compound, space group, case, theory, remark, result, lab value
trigonal ordered Sc₀.₂₅Al₀.₇₅N, P3m1, -, DFT-PBEsol, -, mean electron effective mass 0.92 electron masses, -
Cu2InAlO4, C2/m, -0.5% biaxial strain in the (001) plane, DFT-r2SCAN, -, mean electron effective mass 0.55 electron masses, -
hexagonal Nb₄VSe₈, P6₃/mmc, external pressure of 2 GPa, DFT-HSE06, -, net magnetic moment 0.15 μB per atom, -
rock-salt PbS, -, -, RPBE, -, volume 28.1 Å³ per atom, "volume 25.98 Å³/atom (200 K, diffraction)"
tetragonal CuSnO₂, P4mm, -, DFT-r2SCAN, doubtful, density of states within about 0.2 eV of the Fermi level 0.286 states/eV per atom, -
orthorhombic Eu₂GaAl₂Ge₄, Cmce, -, PBE+U, -, volume 21.3 Å³ per atom, -
monoclinic KH₂PO₃Se, Cm, -, DFT-PBEsol, -, computed band gap 3.86 eV, -
Cs2NaLaCl6, P4/mmm, -, DFT-PBEsol, -, bulk modulus 20 GPa, -
CdHgS2, R3m, -, PBEsol+D3, doubtful: the gap is so narrow that the bands may be crossed or inverted, computed smallest direct gap 0.070 eV, -
orthorhombic CsAuSe, Cmcm, uniaxially strained by +2.4% along [100], r²SCAN+D3(BJ), -, computed smallest direct gap 2.355 eV, -
trigonal ordered Hf₀.₅Ti₀.₅SiC₂, P3m1, -, DFT-PBE, -, volume 12.6 Å³ per atom, -
CdI2-type MgBr2, P-3m1, +0.5% biaxial strain in the (0001) plane, GW (G0W0@PBE), -, computed band gap 6.37 eV, unstrained MgBr2 (P-3m1): band gap 8.2 eV
FeB-type TiSi, Pnma, "+3% (010) biaxial strain, out-of-plane dimension fixed", DFT-PBEsol, -, mean distance to the nearest neighbour 2.510 Å; shortest distance from Ti to its first shell of neighbours 2.598 Å; longest distance from Ti to its first shell of neighbours 2.824 Å, -
hexagonal GdCuPb, P6₃/mmc, -, LDA (VWN), -, largest spin moment on one atom 6.929 μB, -
CsLaMoO5, P4/nmm, at 3 GPa, PET-OMat-S (machine-learned potential), -, volume 18.2 Å³ per atom, -
bixbyite La₂O₃, -, (111) plane strained biaxially by +1.6%, DFT-r2SCAN, -, lattice constant a 11.45 Å; density 5.777 g/cm³; mean distance to the nearest neighbour 2.422 Å; shortest distance from La to its first shell of neighbours 2.406 Å; longest distance from La to its first shell of neighbours 2.525 Å; strain normal to the (111) plane -1.484 %, "unstrained La2O3 (Mn2O3 type, Ia-3): a = 11.4 Å (low-temperature form); unstrained La2O3 (cubic, Ia-3): density 5.898 g/cm³"